Simulation summary

formula, space group, system, observed, functional, remark, result
Ca1 Ir2 O6, P-31m, -, -, r2SCAN, -, volume 13 Å³ per atom
ordered Zr0.2Ti0.8N, I4/m, -, -, r2SCAN, -, energy of formation -1.9 eV per atom
ScHfNb2C4, P2/m, -, -, r2SCAN, -, shear modulus 199 GPa; Young's modulus 476 GPa
Ge1 Pa3, I-42m, -, -, r2SCAN, -, density 13.52 g/cm³; energy above competing phases 124 meV/atom; cohesive energy 5.90 eV/atom; states at Fermi level 1.69 per eV per atom
Fe2 O9 W2, Cmmm, -, -, r2SCAN, -, volume 13 Å³ per atom
(101) Pb2 Zr1 surface, I4/mcm, -, -, r2SCAN, -, surface energy 0.8 J/m²
PbHfO3 (lead hafnate), Pnma, -, -, r2SCAN, -, density 10.37 g/cm³; energy above competing phases 27 meV/atom; cohesive energy 6.29 eV/atom
ordered Ge0.125Si0.875C, F-43m, -, -, r2SCAN, -, net moment 0.0 μB per atom
Fe1 Ni4 O5, I4/m, -, -, r2SCAN+U, -, energy above competing phases 35 meV/atom
Mo1 Se1 Zr1, P4/nmm, -, -, r2SCAN, -, net moment 0.0 μB per atom
CuTe (copper monotelluride), P3m1, -, CuTe (Pmmn): volume 21.37 Å³/atom (diffraction), r2SCAN+D4, -, volume 23 Å³ per atom
Cu2 O13 Ti6, C2/m, -, -, r2SCAN+U, -, shear modulus 39 GPa; Young's modulus 108 GPa
Al1 Ca12 Gd5 O36 Ta6, P-1, -, -, HSE06, -, theoretical band gap 5.4 eV
As8 Sn2 Sr4 Th3, R-3m, -, -, HSEsol, -, volume 28 Å³ per atom
CsGaGe4Se10, I-4, -, -, r2SCAN+rVV10, -, bulk modulus 14 GPa
Cs2 Mg2 O12 Pt1 Sb2 Ti1, P2, -, -, HSE06, -, theoretical least direct gap 3.65 eV
B1 O1 Ti2, I4_1/amd, -, -, r2SCAN, -, bulk modulus 219 GPa
Mg10ZnO10(OH)F, R-3m, -, -, "r2SCAN+rVV10, without spin-orbit coupling, over all directions", -, mean electron mass 0.60 electron masses
B2 Cd1 O5 Sr1, C2/c, -, -, r2SCAN, -, static permittivity 9
CaHfTa2O8, C2/c, -, -, HSE06, without LO-TO splitting, top optical phonon 869 cm⁻¹
InP (indium phosphide), -, -, band gap 1.35 eV (300 K), evGW0 from r2SCAN, -, least direct gap by evGW0 1.51 eV
K2Pb(OH)6 (potassium hexahydroxoplumbate(IV)), R-3, -, -, r2SCAN+rVV10, -, density 4.04 g/cm³; energy above competing phases -28 meV/atom; cohesive energy 3.71 eV/atom
(100) Cu2 In2 O5 surface, Pna2_1, -, -, r2SCAN+U+rVV10, -, surface energy 1.6 J/m²
Al6 Ba1 Mg6 O20 Ti2, R-3, -, -, r2SCAN+U, -, bulk modulus 172 GPa
Bi16Te23, C2/m, -, -, PBEsol, -, energy of formation -0.2 eV per atom
ReTe3, I4mm, (001) surface, -, r2SCAN+rVV10, perhaps lowered by a distortion, surface energy 0.2 J/m²
Tl2Te (thallium(I) telluride), P-3m1, -, "Tl2Te (C2/c): volume 32.68 Å³/atom (293 K, diffraction)", r2SCAN+rVV10, -, volume 35 Å³ per atom
Ge2 La2 Sc1 Ti1, Immm, -, -, r2SCAN, -, largest atomic moment 1.17 μB; magnetisation 0.25 T; size of the spin polarisation at Fermi level 71 %; lead of parallel spins over the best other order 6 meV per magnetic atom
Al4 Br1 Cu4 P1 Se6, F-43m, -, -, PBEsol, -, density 4.64 g/cm³; energy above competing phases 66 meV/atom
Li1 Na1 Te1, Pnma, -, volume 25.07 Å³/atom (diffraction), optB86b-vdW, -, volume 24 Å³ per atom
(31-1) Au9 Hf1 surface, C2/m, -, -, the study of adsorption in HSE06+D4 (starting from r2SCAN's structures), -, adsorption energy of COOH by HSE06+D4 -1.74 eV; adsorption energy of COOH less that of HCOO by HSE06+D4 0.86 eV; adsorption energy of HCOO by HSE06+D4 -2.60 eV
As2 O6 Sr3, R-3c, -, -, r2SCAN, -, shear modulus 38 GPa; Young's modulus 97 GPa